Computed values

RbLu(SeO3)2 (space group #186) by HSE → theoretical minimum direct band gap 6.35 eV, theoretical energy gap including spin-orbit interaction 6.19 eV
MgRuSi (space group #62) by r²SCAN → shear modulus 63.3 GPa, elastic modulus 166 GPa, Poisson ratio 0.31, density 5.55 g/cm³, bulk modulus 144 GPa, universal anisotropy index (5G_V/GR + KV/KR − 6) 0.25
BaRuGe (space group #129) by r2SCAN+rVV10 → bulk resistivity times mean free path along the axis where the product is largest 79.2 ×10⁻¹⁶ Ω m²
Ti6AlSb (space group Amm2) by r²SCAN → 3d orbital population per Ti atom (occupied states) 3.0, EF-referenced center of mass of the occupied Ti 3d partial DOS -1.29 eV, 3p orbital population per Al atom (occupied states) 2.7, EF-referenced center of mass of the occupied Al 3p partial DOS -2.29 eV, 5s orbital population per Sb atom (occupied states) 1.5, EF-referenced center of mass of the occupied Sb 5s partial DOS -10.81 eV
HfZrTiNi2Pd2As4 (space group #6) by r²SCAN → magnitude of the Zr quadrupole coupling constant 20.8 MHz, max. NQR freq. (Zr) 5.63 MHz, EFG tensor eigenvalue Vzz for Ti -1.56 ×10²¹ V/m², electric field gradient asymmetry η at the titanium nucleus 0.71, magnitude of the Ti quadrupole coupling constant 9.32 MHz, max. NQR freq. (Ti) 1.89 MHz
Sr5Pd3 (space group I4/mcm) by r²SCAN → imaginary part of the interband dielectric function at 3 eV 5.7, imaginary part of the interband dielectric function at 5 eV 2.7
CdFeTeO6 (space group P42nm) by r2SCAN+U → 4d-projected local density of states at the Fermi level per eV per cadmium atom 0.091, 3d-projected local density of states at the Fermi level per eV per iron atom 0.12, 5s-projected local density of states at the Fermi level per eV per tellurium atom 0.00, 5p-projected local density of states at the Fermi level per eV per tellurium atom 0.008, 2p-projected local density of states at the Fermi level per eV per oxygen atom 0.36
Ag3TaBr2Cl6 (space group #12) by r2SCAN+rVV10 → electron effective mass along b 1.9 m₀, electron effective mass in a direction tilted 6 degrees from the perpendicular to the ab plane 2.0 m₀, me* (6° from [100]) 4.7 m₀
CdSn2O2IBr (space group Cm) by r2SCAN with spin–orbit coupling → spin-orbit-induced spin splitting in the valence band 140 meV, energy separation of the spin-split conduction bands 3 meV, conduction-band spin-splitting coefficient α 0.06 eV Å
C11H8AgN3O3S (space group #2) by r2SCAN with spin–orbit coupling → spin-orbit-induced spin splitting in the valence band 0.00 meV, linear spin-splitting coefficient for holes 0.00 eV Å, energy separation of the spin-split conduction bands 0.00 meV, conduction-band spin-splitting coefficient α 0.00 eV Å
Ca2TiVO6 (space group #14) by r2SCAN+U → 3d orbital population per Ti atom (occupied states) 1.9, centroid of the occupied Ti 3d PDOS (E_VBM = 0) -4.53 eV, 3d orbital population per V atom (occupied states) 2.9, centroid of the occupied V 3d PDOS (E_VBM = 0) -3.83 eV, 2p orbital population per O atom (occupied states) 5.1, centroid of the occupied O 2p PDOS (E_VBM = 0) -3.60 eV
Hf3RhIr2 (space group #123) by r²SCAN → unscreened free-carrier plasma energy ħω_p 6.28 eV, minimum unscreened plasma energy over polarizations 4.57 eV, lowest plasmon energy ħω_pl 15.94 eV, quasi-static Q_LSPR (−ε1/ε2) at 633 nm 0.46, solar absorptance αs (opaque) 39 %, light transmittance τv of a 10 nm layer 41 %
BiMgS2Cl (space group #12) by r²SCAN → electron effective mass along b 0.23 m₀, electron effective mass in a direction tilted 16 degrees from the perpendicular to the ab plane 0.75 m₀, me* (16° from [100]) 1.6 m₀
Cs2TiI2Br4 (space group I4/mmm) by r2SCAN+rVV10 → theoretical minimum direct band gap 1.34 eV, theoretical energy gap including spin-orbit interaction 1.08 eV; vs experiment: Cs2TiI2Br4 (alloy, Fm-3m): optical gap 1.13 eV (indirect optical onset)
C18H48Si4Sn (space group #146) by r2SCAN+rVV10 → effective mass of electrons in the (001) plane 0.86 m₀, electron effective mass along the c axis 1.3 m₀
Ti4PdBi (space group #12) by r²SCAN → Drude plasma frequency 2.81 eV, √⟨v_F²⟩ 2.51 ×10⁵ m/s, ρλ 17.0 ×10⁻¹⁶ Ω m², lowest Drude plasma frequency 2.22 eV, largest principal value of ωp 3.38 eV, product of bulk resistivity and mean free path (ρ0λ) along the optimal axis 12.0 ×10⁻¹⁶ Ω m²
ZrIrB4 (space group #55) by r²SCAN → ⟨ε2^inter⟩ (800–2500 nm) 43
CrSi2 (space group Fddd) by r²SCAN → bulk modulus 216 GPa; vs experiment: CrSi2 (P6222): bulk modulus 172 GPa (single crystal)
Sr5Ga2P6 (space group #55) by r2SCAN+rVV10 → electron density-of-states effective mass 0.87 m₀, conduction band effective density of states Nc at 300 K 2e+19 cm^-3, energy difference between the first and second conduction bands 0.00 eV, mh* 0.68 m₀, density-of-states mass md* for holes 2.4 m₀, VB effective density of states at 300 K 9.2e+19 cm^-3
MgCdCl4 (space group #12) by r2SCAN+rVV10 → dNN(Mg–Cl) 2.51 Å, dNN(Cd–Cl) 2.62 Å
BaAu2SnSi (space group #129) by r²SCAN → shear modulus 31.0 GPa, elastic modulus 81.8 GPa, Poisson ratio 0.32, density 9.54 g/cm³, bulk modulus 75.4 GPa, universal anisotropy index (5G_V/GR + KV/KR − 6) 0.26
TiVMo3 (space group #63) by r²SCAN → bulk modulus 218 GPa
Sr2Ir2Al3 (space group #12) by r²SCAN → 5d orbital population per Ir atom (occupied states) 8.4, EF-referenced center of mass of the occupied Ir 5d partial DOS -2.64 eV, 3p orbital population per Al atom (occupied states) 2.3, EF-referenced center of mass of the occupied Al 3p partial DOS -3.09 eV
Ti2Mo4Ge3C3 (space group C2/c) by r²SCAN → heat of formation -0.4 eV/atom
Ti3FeAs2 (space group #115) by r²SCAN → shear modulus 59.2 GPa, elastic modulus 156 GPa, Poisson ratio 0.32, density 6.40 g/cm³, bulk modulus 145 GPa, universal anisotropy index (5G_V/GR + KV/KR − 6) 2.5
Sr8Au2Sn (space group #12) by r²SCAN → Drude plasma frequency 1.87 eV, √⟨v_F²⟩ 3.29 ×10⁵ m/s, ρλ 49.5 ×10⁻¹⁶ Ω m², lowest Drude plasma frequency 1.73 eV, largest principal value of ωp 2.05 eV, product of bulk resistivity and mean free path (ρ0λ) along the optimal axis 43.4 ×10⁻¹⁶ Ω m²
Y12Co6Bi (space group #204) by r²SCAN (remark: metallic, and in good metals electrons carry most of the heat) → Pugh ratio (K/G) 1.76, longitudinal sound velocity vL 4.08 km s⁻¹, shear sound velocity 2.32 km s⁻¹, average elastic wave velocity vm 2.58 km s⁻¹, Debye temperature 265 K, κph,min 0.58 W/(m·K)
CsBiCuCl6 (space group #5) by r2SCAN+U+rVV10 → heat of formation -1.3 eV/atom
LaPtAl4 (space group Cmcm) by r²SCAN → C_abs/V of a small sphere in water (400–700 nm) 15 μm²/μm³, C_abs/V of a small sphere in water (700–1350 nm) 4.7 μm²/μm³
CuMnHfSe4 (space group Imma) by r²SCAN → elastic constant C11 120 GPa, elastic constant C12 42.3 GPa, elastic constant C13 58.9 GPa, elastic constant C22 109 GPa, elastic constant C23 59.5 GPa, elastic constant C33 81.9 GPa
C16H28N2O16S2 (space group #2) by HSE → theoretical band gap 4.0 eV
ZrTiIr2Bi2 (space group Pm) by r²SCAN → energy separation ΔE to the next valence band 0.00 eV